Calculated properties

At the r2SCAN+U level, MnTi2F9 in C2/m shows an average volume per atom of 15.5 A^3/atom.
At the r²SCAN level, Ca3BCNCl2 in Pnma shows an average volume per atom of 18.6 A^3/atom.
At the r2SCAN+rVV10 level, Au2SrGeSe2S2 in C2 shows an average volume per atom of 25.2 A^3/atom.
According to r2SCAN+rVV10, Sr5BaTe6 in C2/m has an average volume per atom of 38.1 A^3/atom.
According to r²SCAN, α-cristobalite SiO2 in P41212 has an average volume per atom of 14.3 A^3/atom. Experimentally, SiO2 (P41212) has a volume of 14.36 Å³/atom (301 K, diffraction).
At the r2SCAN+rVV10 level, VCuK2S4 in Fddd shows an average volume per atom of 23.9 A^3/atom.
According to r2SCAN+rVV10, Ag2HgGeTe2Se2 in C2 has an average volume per atom of 28.3 A^3/atom.
At the r2SCAN+rVV10 level, SrBaTe2 in R-3m shows an average volume per atom of 40.0 A^3/atom.
At the r2SCAN+rVV10 level, Ag2Ba3S4 in C2/m shows an average volume per atom of 26.2 A^3/atom.
According to r²SCAN, Zr3Lu4O12 in P-1 has an average volume per atom of 12.7 A^3/atom.
At the r2SCAN+rVV10 level, ZnHgTe2 in Pmn21 shows an average volume per atom of 31.2 A^3/atom.
According to r2SCAN+rVV10, ThSe3 in P21/m has an average volume per atom of 29.1 A^3/atom.
According to r2SCAN+rVV10, Pb2KI5 in I4/mcm has an average volume per atom of 37.9 A^3/atom.
At the r²SCAN level, zabuyelite (Li2CO3) shows an average volume per atom of 9.6 A^3/atom. Experiment gives Li2CO3 (C2/c) a volume of 9.88 Å³/atom (diffraction).
According to r2SCAN+rVV10, TaAgK2S4 in Fddd has an average volume per atom of 27.0 A^3/atom. When it is measured, the volume is 27.69 Å³/atom (diffraction).
According to r²SCAN, CuCd2GaS4 in Cm has an average volume per atom of 21.9 A^3/atom.
According to r²SCAN, filled skutterudite Fe4LaAs12 has an average volume per atom of 16.9 A^3/atom.
According to r²SCAN, MnBaN3 in Cmcm has an average volume per atom of 15.0 A^3/atom.
According to r2SCAN+U, Ca2Co2B2P4O16(OH)2·4H2O in P-1 has an average volume per atom of 9.8 A^3/atom.
At the r2SCAN+rVV10 level, TlSbP2S6 in P21 shows an average volume per atom of 24.2 A^3/atom.
At the r²SCAN level, cristobalite-type PON in I212121 shows an average volume per atom of 12.4 A^3/atom.
According to r²SCAN, UCa3O6 in R-3 has an average volume per atom of 15.2 A^3/atom. In the lab, UCa3O6 (P21) shows a volume of 14.16 Å³/atom (diffraction).
At the r2SCAN+U level, spinel Mn2CoO4 shows an average volume per atom of 10.9 A^3/atom.
At the r2SCAN+U level, BaNi(SeO4)2 in R-3 shows an average volume per atom of 13.6 A^3/atom.